1. arsenopyrite-type RuSbS: r2SCAN+rVV10 density ρ 7.69 g/cc, E_hull (compound itself excluded from the hull) -36 meV/atom, cohesive energy 4.72 eV atom⁻¹; vs experiment: density = 7.76 g/cm³ (arsenopyrite type, 298 K, X-ray density)
2. zinc-blende SnGe: r2SCAN+rVV10 E_form 0.0 eV atom⁻¹
3. Bi4GeS7 in C2/m: HSE06 calculated band-gap energy 1.1 eV
4. Ba3Pd2Bi7 in No. 65: r2SCAN+rVV10 density ρ 9.15 g/cc, E_hull (compound itself excluded from the hull) 42 meV/atom, cohesive energy 3.46 eV atom⁻¹, total density of states (TDOS) at EF 0.57 per eV per atom
5. TiMn2Al5 in No. 123: r²SCAN shear modulus μ 52 GPa, Young's modulus of elasticity 134 GPa
6. WC-type ZrSe in No. 187: r²SCAN elongation of the Wulff shape 1, flatness of the Wulff construction 1.004, area-weighted mean surface energy from the Wulff construction 1.46 J/m2, 5 nm particle formation energy -1.324 eV atom⁻¹, equilibrium morphology sphericity 0.96
7. Ti3H2 in No. 71, (011) face: r²SCAN electron work function 3.3 eV
8. Sr3SbBO3 in P63/mmc: an optimally tuned hybrid (PBE-based) optimally tuned short-range exact-exchange fraction 39.3 %, position variance ⟨r²⟩ − ⟨r⟩² of the tuning Wannier function 4.06 Å²
9. rock-salt YS: r²SCAN cell volume per atom 21 Å^3/atom; vs experiment: volume = 20.65 Å³/atom (diffraction)
10. Cd4TeS3 in P-43m: r2SCAN+rVV10 cell volume per atom 27 Å^3/atom
11. FeCo4Al in No. 156, (10-10) face: r²SCAN specific surface energy 2.5 J/m2
12. HfCuSiAs in P4/nmm: r²SCAN elongation of the Wulff shape 1, flatness of the Wulff construction 1.03, dominant facet family's share of the equilibrium crystal shape (ECS) area 46.5 %, area-weighted mean surface energy from the Wulff construction 1.41 J/m2, 5 nm particle formation energy -0.411 eV atom⁻¹, equilibrium morphology sphericity 0.94
13. Zr3Al3C5 in No. 194, interstitial Cl: r²SCAN (remark: for that concentration alone, with the framework broken) binding energy (BE) of one additional Cl atom -4.69 eV
14. Mg4ScAl3Cr4S16 in No. 10, (102) face: r²SCAN specific surface energy 1.0 J/m2
15. chalcopyrite CdSiAs2 in I-42d, (102) surface: r²SCAN specific surface energy 0.7 J/m2
16. rosiaite (PbSb2O6): r²SCAN shear modulus μ 48 GPa, Young's modulus of elasticity 124 GPa
17. CaMg11Pd in No. 12: r²SCAN compression modulus 42 GPa
18. Bi8Te3 in No. 166: r2SCAN+D4 density ρ 8.75 g/cc, E_hull (compound itself excluded from the hull) 6 meV/atom, total density of states (TDOS) at EF 0.05 per eV per atom
19. Pr2CoSn4 in Amm2: r2SCAN+rVV10 (remark: 4f moments left out) magnetic moment 0.0 μ_B/atom
20. AuScO2 in P63/mmc: HSE06 calculated smallest valence-to-conduction band separation at the same k-point 2.97 eV, calculated Eg^SOC 2.71 eV
21. ZrTaN3 in Pnma, Ga on Zr's site: r2SCAN, against HSE06's band edges depth of the donor charge transition level from the CBM 0.27 eV, acceptor ionization energy 0.20 eV, depth of the defect's deepest level from the nearer band edge 0.20 eV
22. ZrTiAl in No. 194: r²SCAN cell volume per atom 19 Å^3/atom
23. PdTl2As in No. 160: r2SCAN+rVV10 compression modulus 41 GPa
24. monoclinic UFeGe, neutral Fe vacancy defect: r²SCAN net magnetic moment of the vacancy supercell relative to the pristine supercell 1.95 μ_B